Calculated properties

formula & space group & system & method & remark & result & experimental value \\
\hline
WMoN & R3m & (11-20) surface, 7.2 Å film & MACE-MPA-0 (machine-learned potential) & - & surface energy 2.26 J/m² & - \\
orthorhombic Sb$_2$Se$_3$ & - & atomically thin sheet, 2 monolayers & MACE-MPA-0+D3(BJ) (machine-learned potential) & - & cleavage energy 0.50 J/m² & - \\
Mo$_2$CoS$_4$ & C2/m & - & DFT (PBE) & - & density of states within about 0.2 eV of the Fermi level 0.485 states/eV per atom & - \\
ordered PdPtGe$_{0.5}$Si$_{1.5}$ & Pm & - & PET-MAD-S 1.6 (machine-learned potential) & - & volume 15.2 Å³ per atom & - \\
In$_3$P$_2$As (11$\bar{2}$0) & P3m1 & 8.3-Å-thick slab & DFT (PBEsol) & - & electron affinity 3.83 eV & - \\
ScGaO$_3$ & R32 & - & DFT (PBE) & doubtful: it includes the strain energy of another functional's geometry & energy of formation -2.61 eV per atom & - \\
SC16 AlAs & - & V$_{Al}^{0}$ center, calculated in a cell of 32 atoms & r2SCAN meta-GGA & - & calculated widest gap near the Fermi level 0.250 eV; calculated gap between filled and empty levels 0.000 eV & undoped AlAs (F-43m): band gap 2.17 eV (298 K) \\
SrPbSiGeO6 & Pmmm & - & revTPSS & doubtful: it includes the strain energy of another functional's geometry & energy of mixing from SrPbGe2O6 and SrPbSi2O6 in the P4/mmm structure 1.034 meV/atom & - \\
ordered Ga$_{0.4}$Al$_{0.6}$Sb (010) & Cm & 4.4-Å-thick slab & HSE06@PBE & - & calculated band gap 1.77 eV & - \\
YScInN$_3$ (010) & Imm2 & 9.4-Å-thick slab & HSE03 & - & electron affinity 2.15 eV & - \\
ordered InAs$_{0.5}$Sb$_{0.5}$ (11$\bar{2}$0) & P3m1 & 6.7-Å-thick slab & CHGNet 0.3.0 (machine-learned potential) & - & surface energy 0.13 J/m² & - \\
rhombohedral Bi$_2$Se$_3$ & - & atomically thin sheet, 3 monolayers & DFT-LDA & - & calculated band gap 0.38 eV & Bi2Se3 (tetradymite-type layered, R-3m): optical gap 0.82 eV (few layers, film, 2 layers, optical absorption) \\
LiFeP & P4/nmm & Pt$_{Fe}$ center, 1 out of 8 & PET-OMat-S (machine-learned potential) & - & substitution energy 0.08 eV & - \\
ordered InGa$_{0.5}$Al$_{0.5}$Se$_3$ & Cm & atomically thin sheet, number of layers: 1 & DFT-LDA & - & electron affinity 4.58 eV & - \\
ordered In$_{0.5}$Al$_{0.5}$N & Cm & - & r2SCAN meta-GGA & - & shortest distance between two atoms 1.862 Å & - \\
CoNiGeSi & Pmc2$_1$ & - & DFT-LDA & doubtful: it includes the strain energy of another functional's geometry & energy of formation -0.46 eV per atom & - \\
ordered Sn$_{0.25}$Si$_{0.25}$Ge$_{0.5}$ (11$\bar{2}$0) & R3m & slab thickness 8.2 Å, H-passivated & r2SCAN meta-GGA & - & calculated smallest direct gap 1.382 eV & - \\
SrMg2FeH8 & P-3m1 & Bi substituting for Mg, 1 in 6 & DFT (PBE) & - & lattice constant a 4.542 Å; lattice constant c 6.739 Å; mean distance from the doped site to its nearest neighbour 2.383 Å; change in volume per atom 4.963 % & - \\
MnPS3 & - & sheet & DFT (PBE) & not the ground state & net moment 0.96 μB per atom & - \\
ordered CdS$_{0.8}$Se$_{0.2}$ (100) & Imm2 & 8.3-Å-thick slab & DFT (PBEsol) & - & ionization potential 5.92 eV & - \\
ordered BeAl$_{1.5}$Ga$_{0.5}$O$_4$ & Pm & V$_{O}^{0}$ center (site 6 of 8), relative to the pure elements, supercell of 42 atoms & MACE-MPA-0 (machine-learned potential) & - & defect formation energy 7.44 eV & - \\
Co$_3$In$_2$S$_2$ & R$\bar{3}$m & H$_{i}^{0}$ center, relative to the pure elements, supercell of 28 atoms & rVV10 & doubtful: it includes the strain energy of another functional's geometry & defect formation energy 0.39 eV & - \\
Ga$_2$GeSiO$_7$ (010) & Cm & 4.1-Å-thick slab & DFT-LDA & - & electron affinity 5.97 eV & - \\
rhombohedral NiS (11$\bar{2}$0) & - & 9.4-Å-thick slab & optB86b-vdW & - & calculated band gap 0.00 eV & bulk NiS (hexagonal NiAs-type, low-temperature phase, P63/mmc): band gap 0.15 eV (single crystal, optical reflectivity) \\
ScAlTa$_2$O$_8$ & Imm2 & P$_{O}$ center (site 1 of 4), 1 out of 24 & SevenNet-0+D3(BJ) (machine-learned potential) & - & substitution energy 7.63 eV & - \\
ordered InAs$_{0.5}$P$_{0.25}$Sb$_{0.25}$ & P$\bar{4}$2m & - & WC & doubtful: it includes the strain energy of another functional's geometry & energy of mixing from In4P3Sb and In4As3Sb in the P-43m structure 1.863 meV/atom & - \\
3R-MoS2 & R3m & sheet, 1 layer & r2SCAN meta-GGA & - & ionization potential 6.11 eV & MoS2 (2H monolayer, P63/mmc): ionisation energy 6.02 eV (monolayer, UPS) \\
Hf2TiC3 & P-3m1 & (10-10) surface, 8.3 Å film & DFT (PBEsol) & - & density of states within about 0.2 eV of the Fermi level 0.552 states/eV per atom & - \\
MgF2 & Pa-3 & S substituting for F, 1 in 16 & mBJ & - & net spin moment of the cell 1 μB; largest spin moment on one atom 0.714 μB & - \\
zinc-blende InN & - & Mg$_{In}$ center, 1 out of 16 & DFT (PBEsol) & doubtful: it includes the strain energy of another functional's geometry & substitution energy -0.19 eV & - \\
thenardite-type Ag$_2$SO$_4$ (001) & - & 9.2-Å-thick slab & DFT-LDA & - & electron affinity 5.23 eV & - \\
Ba$_2$Mg$_4$PbSb$_3$ & P$\bar{4}$m2 & - & PET-OMat-S (machine-learned potential) & doubtful: the cell and its end members may not have kept one structure & energy of mixing from BaMg2Pb2 and BaMg2Sb2 in the P4/nmm structure 1.356 meV/atom & - \\